Computed values

[r²SCAN+D3(BJ)] Sb4SSe3I4 [Pm], phosphorus at the selenium position (site 2 of 3), 1 in 6: theoretical widest gap in the density of states around EF = 1.419 eV, theoretical HOMO-LUMO energy gap ΔEHL = 0.000 eV
[BLYP+D3] ordered GaTe0.5Se0.25S0.25 [P3m1], neutral hydrogen interstitial defect, 32-atom cell, from the pure elements (remark: doubtful: it includes the strain energy of another functional's geometry): formation enthalpy = 1.3 eV
[GLLB-SC] orthorhombic SiP2 [Pbam], sheet, 1 layer: theoretical E_gap = 2.5 eV [measured: bulk SiP2 (Pbam): optical gap 1.89 eV (300 K, optical absorption)]
[PBE] ordered Ge2Sn0.5Si0.5N4 [R3m], neutral hydrogen interstitial defect, 28-atom cell, from the pure elements: formation enthalpy = 1.4 eV
[HSE06@PBE] AlGa3Se2S2, sheet: theoretical E_gap = 3.0 eV
[PBEsol] ordered Si3Sn1.5Ge0.5C [P3]: ΔHf = 0.2 eV atom⁻¹
[MACE-MPA-0 (machine-learned potential)] WP2 [Cmc2_1]: cell volume per atom = 15 A^3/atom [measured: volume 14.64 Å³/atom (diffraction)]
[PBE] SnS2 [I41/amd], Bi substituting for Sn, 1 in 8: theoretical widest gap in the density of states around EF = 0.496 eV, theoretical HOMO-LUMO energy gap ΔEHL = 0.000 eV [measured: undoped SnS2 (P-3m1): band gap 2.28 eV (single crystal, 300 K, indirect, XPS and IPES)]
[rSCAN] Au3Cu3Sn5Bi [P3m1]: density of states N(E) averaged over approximately EF ± 0.4 eV = 0.347 states/eV per atom
[LDA] In2ScGaAl4O12 [P1] (remark: doubtful: it includes the strain energy of another functional's geometry): ΔH_mix relative to InGaAl2O6 (Cm) and InScAl2O6 (Cm) = 21.40 meV/atom
[r2SCAN] NaYS2 [R-3m], Sr substituting for Na, 1 in 7: a-axis length = 3.970 Å, unit-cell parameter c = 20.00 Å, average distance from the dopant site to its 6 nearest neighbors = 2.927 Å, lattice volume change on a per-atom basis = 0.871 %
[PW91] Nb4NiSn [P4/mcc]: density of states N(E) averaged over approximately EF ± 0.4 eV = 0.939 states/eV per atom
[PBEsol] PdNi (10-10) [R-3m], 4.6 Å film: electron work function = 5.0 eV
[RPBE] Mg2TiGeO6 [R3]: average electron effective mass = 1.57 m₀
[LDA] chalcopyrite CdSiAs2 [I-42d], (110) surface, 6.3 Å film: IP = 5.2 eV
[PBE] YbBiSb [Amm2], (010) surface, 9.1 Å film: surface energy σ = 0.7 J m⁻²
[PBE] alpha-Ti (11-20) [P6_3/mmc], 8.8 Å film (remark: doubtful): density of states N(E) averaged over approximately EF ± 0.2 eV = 1.104 states/eV per atom
[PBE] NiCuIn (11-20) [P3m1], 6.5 Å film: electron work function = 4.5 eV
[LDA] ordered GeS0.5Se0.5 [Pmc2_1], sheet, 2 layers (remark: doubtful): IP = 5.0 eV [measured: GeS0.5Se0.5 (alloy, Pnma): ionisation energy 5.6 eV (XPS)]
[PBEsol] RuNi7Si4 (100) [C2/m], 15.2 Å film: electron work function = 4.5 eV
[HSE06] InGaAlAs3 [P3m1]: theoretical widest gap in the density of states around EF = 1.007 eV, theoretical HOMO-LUMO energy gap ΔEHL = 1.007 eV
[RPBE] C [Fd-3m], (111) surface, 6.2 Å film, hydrogen-capped: IP = 3.7 eV
[PBEsol] Pt (001) [Fm-3m], 3.9 Å film (remark: doubtful: it includes the strain energy of another functional's geometry): surface energy σ = 2.2 J m⁻² [measured: Pt (Fm-3m): mean surface energy 2.28 J/m² (polycrystal)]
[PET-OMat-S (machine-learned potential)] TiSn3S4Te2Se2 [Cm]: cell volume per atom = 27 A^3/atom